Experiment gives GeSe (Pnma) a bulk modulus of 37.9 GPa.
Q: What does DFT (PBE) give for rock-salt GeSe in Fm-3m?
A: The bulk modulus is 59 GPa.

Q: What does PET-OMat-S (machine-learned potential) give for Hf2WVO8 in Cmmm?
A: The bulk modulus is 207 GPa.

Task: estimate the MACE-MPA-0 (machine-learned potential) result for Fe2Pd in #139.
Answer: bulk modulus 144 GPa

Task: estimate the PET-OMAD-S (machine-learned potential) result for Cu3Zn3P4 in #215.
Answer: bulk modulus 97 GPa

Q: What does PET-OMat-S (machine-learned potential) give for AuNiAl4 in Cccm?
A: The bulk modulus is 108 GPa.

Q: What does DFT-LDA give for CsPbSnCl5 in Fmmm?
A: The bulk modulus is 25 GPa.

In the lab, Te (P3121) shows a bulk modulus of 24 GPa.
Task: estimate the DFT (r2SCAN) result for Te-I.
Answer: bulk modulus 16 GPa

Q: What does PET-OMAD-S+D3(BJ) (machine-learned potential) give for Sc2GaAl3N6 in P3m1?
A: The bulk modulus is 233 GPa.

Task: estimate the MACE-MPA-0 (machine-learned potential) result for MnPdPtNi in #47.
Answer: bulk modulus 172 GPa

In the lab, InTe (I4/mcm) shows a bulk modulus of 28.7 GPa (high-pressure diffraction).
Q: What does PBE+D3 give for InTe in #12 (remark: doubtful: it relaxed to a cell whose proportions differ from the given one's by over 8%)?
A: The bulk modulus is 24 GPa.

Task: estimate the MACE-MPA-0 (machine-learned potential) result for PbCdSn2S4 in #12.
Answer: bulk modulus 28 GPa

In the lab, ReO3 (Pm-3m) shows a bulk modulus of 211 GPa (from measured elastic constants).
Q: What does PET-MAD-S 1.6 (machine-learned potential) give for cubic ReO3?
A: The bulk modulus is 255 GPa.

Task: estimate the SevenNet-l3i5+D3(BJ) (machine-learned potential) result for Ba2Hf7Se16 in #148.
Answer: bulk modulus 62 GPa

Experimentally, CdSe (P63mc) has a bulk modulus of 55 GPa.
Task: estimate the DFT (PBEsol) result for sphalerite-type CdSe.
Answer: bulk modulus 53 GPa

Q: What does DFT (PBE) give for InGaAlP3 in #44?
A: The bulk modulus is 72 GPa.

Task: estimate the DFT (PBE) result for Ga2AlSb3 in #156.
Answer: bulk modulus 44 GPa